Simulation summary

With AMSET without the carriers' screening of phonons (r2SCAN's bands fitted to HSE06's, with spin-orbit coupling), we obtain for cubic Au3TaTe4 (P-43m) (temperature: 600, bands: hse06, carriers: holes, doping: 19) an AMSET-calculated hole mobility μh at 600 K of 122 cm2/V·s, an AMSET hole mobility along the second-best axis at 600 K of 122 cm2/V·s, a ratio of POP to total scattering rate for holes in the pristine crystal at T = 600 K of 92 %, a Fröhlich scattering rate for holes in the pristine material at 600 K of 33.8 per ps, a hole mobility at p = 10¹⁹ cm⁻³ and 600 K (AMSET) of 89 cm2/V·s and an AMSET electrical conductivity at 600 K for a hole concentration of 10¹⁹ cm⁻³ of 143 S/cm.

With r2SCAN, we obtain for hexagonal B8Ta3 (P6/mmm) a compression modulus of 275 GPa.

With derived from displacements and Berry phases for the dielectric response (r2SCAN+U), we obtain for Fe2TiO5 (Cmc21) an average frequency ω_avg of the polar lattice vibrations of 288 cm^-1.

With r2SCAN+rVV10, we obtain for monoclinic zinc diarsenide (P21/c) a calculated VBM–CBM gap of 0.49 eV. Experimentally, ZnAs2 (P21/c) has a band gap of 1.05 eV (monoclinic, exciton optical spectroscopy).

Calculations on rhombohedral plumbous oxide (R3) with r2SCAN yield a net magnetization of 0.00 Bohr magnetons per atom.

Calculations on a (102)-oriented surface of tetragonal BeMgTe2 (I-42d) with r2SCAN+rVV10 yield an ionisation energy of 5.76 eV.

With GW (G0W0 from r2SCAN), we obtain for B1 magnesium monosulfide a calculated VBM–CBM gap of 4.79 eV.

With r2SCAN, we obtain for triclinic Cl4NbO2V (P1) an atomic volume of 20.5 Å³/atom.

With HSE06, we obtain for orthorhombic Cd5Ga2S5Sb2 (Imm2) a calculated direct gap Eg^dir of 1.22 eV and a calculated E_gap with SO coupling of 1.18 eV.

With r2SCAN, we obtain for PtGeS (Pca21) an enthalpy of formation of -0.68 eV atom⁻¹.

With r2SCAN, we obtain for C49 TiSi2 (Cmcm) an atomic volume of 14.2 Å³/atom. In experiments on TiSi2 (Fddd), the volume is 14.14 Å³/atom (diffraction).

Calculations on wurtzite boron nitride with r2SCAN+rVV10 yield a compression modulus of 394 GPa. As measured, it has a bulk modulus of 400 GPa (wurtzite, 300 K).

With r2SCAN, we obtain for tetragonal BaFe2Ge2 (I4/mmm) a compression modulus of 52 GPa.

With r2SCAN, we obtain for a (21-30)-oriented surface of hexagonal Co4MnY (P-6m2) a surface energy per unit area of 2.07 J m⁻².

With r2SCAN, we obtain for a (31-1)-oriented surface of monoclinic C3V2Zr2 (C2/m) a surface energy per unit area of 2.03 J m⁻².

Calculations on trigonal Al2N8Zr5 (P-3m1) with r2SCAN yield an enthalpy of formation of -1.70 eV atom⁻¹.